cesium potassium iridium bromide (Cs2KIrBr6) [#225] / r2SCAN / V/N: 35.3 Å³ per atom
Ca3SbF4 [#123] / r2SCAN+rVV10 / V/N: 17.1 Å³ per atom
titanium vanadium aluminum carbide (Ti2VAlC2) [#194] / r2SCAN / V/N: 12.1 Å³ per atom
scandium rhodium silicide (ScRhSi) [#62] / r2SCAN+rVV10 / V/N: 15.8 Å³ per atom
AgSbSe2 [#166] / r2SCAN / V/N: 23.9 Å³ per atom
Y4BCF [#166] / PBEsol / V/N: 19.2 Å³ per atom
cubic perovskite CsMgCl3 [Pm-3m] / r2SCAN+rVV10 / V/N: 25.6 Å³ per atom
Sn2BiSe3Br [#123] / r2SCAN+rVV10 / V/N: 29.3 Å³ per atom
SbI3 [C2/m] / r2SCAN+rVV10 / V/N: 41.5 Å³ per atom; vs experiment: SbI3 (R-3): volume 42.20 Å³/atom (diffraction)
Pb2Si3O8 [#217] / r2SCAN / V/N: 14.3 Å³ per atom
PbSbTe2 [#123] / r2SCAN / V/N: 33.1 Å³ per atom
BaCaAl2Si2 [P-6m2] / r2SCAN / V/N: 24.7 Å³ per atom
gallium oxide (Ga2O3) [#4] / r2SCAN / V/N: 10.3 Å³ per atom; vs experiment: Ga2O3 (C2/m): volume 10.44 Å³/atom (273 K, diffraction)
Mg3AuCd3Ga2 intermetallic [#189] / r2SCAN / V/N: 19.9 Å³ per atom
AlLaTeO6 [#149] / r2SCAN / V/N: 13.0 Å³ per atom
mercury niobium oxide (HgNbO3) [#2] / r2SCAN+D4 / V/N: 15.1 Å³ per atom
zirconium palladium nitride (Zr2PdN) [#63] / r2SCAN / V/N: 15.5 Å³ per atom
barium magnesium germanide (BaMgGe4) [#191] / r2SCAN / V/N: 23.4 Å³ per atom
lithium tungsten oxide (Li4WO5) [#79] / r2SCAN / V/N: 8.8 Å³ per atom
Li2AgAl [F-43m] / r2SCAN+rVV10 / V/N: 15.3 Å³ per atom; vs experiment: volume 16.00 Å³/atom (diffraction)
KHg2Ga2 intermetallic [#139] / PBE / V/N: 27.4 Å³ per atom
Li15(N3)Te7 [Cm] / HSE06 / V/N: 22.0 Å³ per atom
monoclinic LiYO2 [P21/c] / HSE06 / V/N: 12.9 Å³ per atom; vs experiment: volume 12.87 Å³/atom (diffraction)
sodium calcium silver phosphide (NaCa3Ag2P3) [#38] / r2SCAN / V/N: 20.7 Å³ per atom
RbBeF3 [Cmc21] / r2SCAN / V/N: 16.1 Å³ per atom
lanthanum magnesium germanide (La2MgGe2) [#127] / r2SCAN+rVV10 / V/N: 25.9 Å³ per atom
barium zinc sulfide (Ba3ZnS4) [#36] / r2SCAN / V/N: 27.4 Å³ per atom
NaPtGe [Pnma] / r2SCAN / V/N: 18.2 Å³ per atom
titanium technetium boride (Ti2TcB2) [#65] / r2SCAN / V/N: 11.1 Å³ per atom
strontium nickel phosphide (SrNiP2) [#63] / r2SCAN+rVV10 / V/N: 24.0 Å³ per atom
VAsP [#12] / r2SCAN / V/N: 15.0 Å³ per atom
Na2TlTaSe4 [Fmm2] / r2SCAN / V/N: 28.0 Å³ per atom